First-principles data

compound  space group  case  method  remark  work function [eV]  experimental value
Bi₂OS₂  -  Si-for-Bi substitution (4-fold site) in a sheet, 1 in 8  GGA-PBEsol  doubtful  3.49  -
WC (001)  No. 63  7.4 Å film  GGA-PBEsol  -  4.61  WC (P-6m2): work function 4.3 eV
MoTi₂Si₆ (001)  No. 21  6.5 Å film  GGA-PBE  -  3.70  -
CoPdO₂ delafossite (101̄0)  -  5.0 Å film  r²SCAN  -  5.80  CoPdO2 (R-3m): work function 7.8 eV (single crystal, (0001) face, scanning tunnelling microscopy)
TiNbP2  Imm2  (100) surface, 8.3 Å film  GGA-PBE  -  4.54  -
Cu₂BaAs₂ (101)  No. 139  7.9 Å film  PBE+D3(BJ)  -  4.29  -
IrTe2  -  (100) film, about 10 Å thick, with Se for the outermost Te  GGA-PBEsol  -  5.22  -
La3Sc  Imm2  (100) surface, 5.4 Å film  r²SCAN+D3(BJ)-ATM  -  2.81  -
gamma-CuTi (001)  No. 129  11.7 Å film  r²SCAN  -  4.25  -
PtPdGe2  Pmn21  (100) surface, 7.3 Å film  r²SCAN  -  4.68  -
TaHfC₂ (110)  No. 123  4.5 Å film  GGA-PBEsol  -  3.22  -
half-Heusler SnCuMg (110)  -  8.8 Å film  GGA-PBE  -  4.26  -
Ru₂YP₂ (100)  No. 139  4.0 Å film  r²SCAN+SOC  -  4.32  -
FeSb₂  -  (001) film, about 8 Å thick, with Ni for the outermost Fe  rVV10  -  4.58  -
alpha-Cr (111)  -  7.3 Å film  WC  -  4.28  Cr (Im-3m): work function 4.5 eV (in vacuum)
Ge₃C (112̄0)  No. 160  7.3 Å film  GGA-PBE  -  4.14  -